First-principles data

compound, symmetry, case, functional, remark, result, measured
Ta2CN, P3m1, -3% biaxial strain in the (0001) plane, DFT (LDA), -, electronic density of states near the Fermi level (within about 0.2 eV) 0.552 states/eV per atom; mean Fermi velocity ⟨v_F⟩ 3.837 10⁵ m/s, -
LaPtAs, I41md, -, DFT-PBEsol, -, formation energy -1.28 eV per atom, -
Ca2AsN3, "Cmc21, #36", -, DFT-r2SCAN, -, "mean electronic dielectric constant ε_∞ 4.589; n_avg (long-wavelength limit, mean over directions) 2.142", -
In4AlN2P3, "R3m, #160", -, SevenNet-l3i5 (machine-learned potential), -, isotropic shear modulus μ (Hill approximation) 29.41 GPa; Young's modulus E in the Hill approximation 78.39 GPa; single-crystal elastic constant C11 119.4 GPa; single-crystal elastic constant C12 60.07 GPa; single-crystal elastic constant C13 47.84 GPa; single-crystal elastic constant C33 154.5 GPa, -
AlSiCN, "P3m1, #156", "+2.4% biaxial strain in the (0001) plane, other dimensions held", DFT-PBEsol, -, "lowest optical-branch frequency at the BZ center (negative for an imaginary mode) 245.0 cm^-1; mean electronic dielectric constant ε_∞ 5.947; n_avg (long-wavelength limit, mean over directions) 2.439; signed birefringence (n_ε − n_ω) -0.016", -
α-diarsenic tritelluride, -, -1.5% uniaxial strain along [001], r2SCAN+D3(BJ)+SOC, -, volume 28.9 Å^3/atom, unstrained As2Te3 (C2/m): volume = 28.25 Å³/atom (diffraction)
CrRh4, "I4/m, #87", -, SevenNet-0 (machine-learned potential), -, "single-crystal elastic constant C44 84.83 GPa; Poisson's ratio ν_H in the Hill approximation 0.421; speed of sound (longitudinal, polycrystalline) 5.006 km/s; v_t (polycrystal) 1.845 km/s; Debye temperature from elastic wave velocities 259.7 K", -
SnSSe, "I41md, #109", +0.5% uniaxial strain along [110], DFT-HSE06, -, theoretical electronic band gap 1.42 eV, "SnSSe (alloy, P-3m1): band gap = 1.59 eV (nanostructure, diffuse reflectance)"
Ca2N2S, "C2/c, #15", -0.8% uniaxial strain along [010], SevenNet-l3i5 (machine-learned potential), without LO-TO splitting, ω_max(Γ) 1675 cm^-1, -
YPt2Pd, "Cmmm, #65", -, DFT-HSE06, -, electronic density of states near the Fermi level (within about 0.4 eV) 0.445 states/eV per atom, -
IrAg5, "Cmmm, #65", -, DFT-r2SCAN, -, electronic density of states near the Fermi level (within about 0.2 eV) 0.435 states/eV per atom, -
Ca2CdSi, Fm-3m, -, DFT-HSE06, -, lowest optical-branch frequency at the BZ center (negative for an imaginary mode) 104.5 cm^-1, -
BeZnGe2As4, "I-42m, #121", -, PET-OMAD-S (machine-learned potential), -, formation energy -0.14 eV per atom, -
KNaSnPbBr6, R3, -, PET-OMat-S (machine-learned potential), -, Debye temperature from elastic wave velocities 109.9 K, -
CrP, I41md, -, DFT-HSE06, -, volume 11.7 Å^3/atom, CrP (Pnma): volume = 12.47 Å³/atom (diffraction)
ZrVBi, "I4/mmm, #139", -, DFT-r2SCAN, -, crystal density 8.901 g cm⁻³; average nearest-neighbor distance ⟨d_NN⟩ 2.852 angstrom; lattice constant a 4.362 angstrom; unit-cell edge length c 13.77 angstrom; average Bi-site bond length (9 nearest neighbors) 3.017 angstrom, -